## tetragonal ScAu4 in #87, +2.4% uniaxial strain along [110], other dimensions held
PET-OMat-S (machine-learned potential) results
remark: without LO-TO splitting
highest-frequency Γ mode without LO–TO splitting: 201 1/cm

## tetragonal MgZnCdSnSe4 in #82
Hartree-Fock results
remark: without LO-TO splitting
highest-frequency Γ mode without LO–TO splitting: 247 1/cm

## rhombohedral MgLa2GeO6 in #148
DFT-r2SCAN results
remark: without LO-TO splitting
highest-frequency Γ mode without LO–TO splitting: 725 1/cm

## MoSi2-type AlAu2 in I4/mmm
DFT-r2SCAN results
remark: without LO-TO splitting
highest-frequency Γ mode without LO–TO splitting: 191 1/cm

## rhombohedral LaNiAgGa in #160
SevenNet-0 (machine-learned potential) results
remark: without LO-TO splitting
highest-frequency Γ mode without LO–TO splitting: 185 1/cm

## monoclinic bismuth sulfide iodide in #11, on the lattice of BiSBr
r2SCAN+D3(BJ) results
remark: without LO-TO splitting
highest-frequency Γ mode without LO–TO splitting: 268 1/cm
measured: BiSI (orthorhombic paraelectric, Pnma): highest zone-centre phonon = 285 cm⁻¹ (film, Raman)

## Rb2K2CdP2 in R-3m
PET-OMat-S (machine-learned potential) results
remark: without LO-TO splitting
highest-frequency Γ mode without LO–TO splitting: 324 1/cm

## orthorhombic Cs3Au2I in #71, on the lattice of Cs3Au2Br
MACE-MPA-0+D3(BJ) (machine-learned potential) results
remark: without LO-TO splitting
highest-frequency Γ mode without LO–TO splitting: 109 1/cm